DFT results

rev-vdW-DF2 gives CuGe2SnO5 (P3m1) (+0.75% axial strain in the [1-100] direction) an average transverse strain of -0.304 %.
GW (G₀W₀@PBE) gives Y2OTe2 (P-6m2) (-2% axial strain in the [0001] direction) a calculated band-gap energy of 1.32 eV.
PBE predicts that SiGe (Pmna) has a mean atomic volume of 22.1 A^3/atom.
r2SCAN predicts that In2AlGaAs3Sb (Amm2) (Amm2 order with 100% unlike pairs) (remark: doubtful: it includes the strain energy of another functional's geometry) has an energy difference ΔE with respect to the Pmm2 ordered configuration of 10.52 meV per atom.
AM05 predicts that wurtzite cadmium sulphide has a mean atomic volume of 25.1 A^3/atom. As measured, it has a volume of 25.12 Å³/atom (diffraction).
PBEsol gives KAgTe (P4/nmm) a calculated Eg^dir of 0.725 eV.
PBEsol predicts that ScVMo2 (P2/m) (-1.5% biaxial strain in the (010) plane) (remark: without LO-TO splitting) has an ω_max(Γ) of 301 cm⁻¹.
AM05 predicts that PtPd4 (R-3m) has an electronic density of states near the Fermi level (within about 0.2 eV) of 1.999 states/eV per atom.
WC predicts that K2NaCl3 (I4/mmm) (-3% (001) biaxial strain) has an average electron effective mass of 0.44 m_0.
PBE gives Si5C3 (P-43m) (-3% (001) biaxial strain) a mean atomic volume of 12.2 A^3/atom.
HSE06@PBE predicts that Ga3P2As (P3m1) (P = 8 GPa) has a calculated Eg^dir of 2.431 eV.
r2SCAN predicts that C11b tungsten disilicide (-2.25% (100) biaxial strain) has a mean atomic volume of 13.0 A^3/atom. In experiments on unstrained WSi2 (I4/mmm), the volume is 13.48 Å³/atom (diffraction).